AlPd5I2, 2D sheet, uniaxially strained in-plane by +0.75%, normal to a shortest lattice vector by MACE-MPA-0 (machine-learned potential) (remark: without LO-TO splitting) → highest optical phonon frequency at Γ 245 1/cm
monoclinic NiFeW4B4 (C2/m) by MACE-MPA-0 (machine-learned potential) (remark: without LO-TO splitting) → highest optical phonon frequency at Γ 625 1/cm
hexagonal InTe (P-6m2), at the lattice parameters of InSe by PET-MAD-S 1.6+D3(BJ) (machine-learned potential) (remark: without LO-TO splitting) → highest optical phonon frequency at Γ 246 1/cm
AlInCu2 (P2/m) by PBE (remark: without LO-TO splitting) → highest optical phonon frequency at Γ 289 1/cm
trigonal ZnMg2O3 (P-3m1), uniaxially strained by +2% along [0001] by LDA (remark: without LO-TO splitting) → highest optical phonon frequency at Γ 628 1/cm
orthorhombic TiPbTe3 (Amm2) by MACE-MPA-0 (machine-learned potential) (remark: doubtful: it relaxed to a cell whose proportions differ from the given one's by over 8%; without LO-TO splitting) → highest optical phonon frequency at Γ 216 1/cm
rhombohedral Pb5SSe4 (R3m) by LDA (remark: without LO-TO splitting) → highest optical phonon frequency at Γ 259 1/cm
tetragonal AlInSc2N4 (P4/mmm) by PET-OMAD-S (machine-learned potential) (remark: without LO-TO splitting) → highest optical phonon frequency at Γ 739 1/cm
monoclinic PdSeS (P2_1/c), ε = +1% along [001], all other strain components zero by rVV10 (remark: without LO-TO splitting) → highest optical phonon frequency at Γ 399 1/cm
Y2ScAlO6 (Fm-3m) by PET-OMat-S (machine-learned potential) (remark: without LO-TO splitting) → highest optical phonon frequency at Γ 858 1/cm
rhombohedral TiBaO3 (R3m) by CHGNet 0.3.0+D3(BJ) (machine-learned potential) (remark: without LO-TO splitting) → highest optical phonon frequency at Γ 536 1/cm [measured: highest zone-centre phonon 522 cm⁻¹ (single crystal, Raman scattering)]
NaCaAsO4 (Pnma), +3% biaxial strain in the (001) plane by PET-OMat-S (machine-learned potential) (remark: without LO-TO splitting) → highest optical phonon frequency at Γ 826 1/cm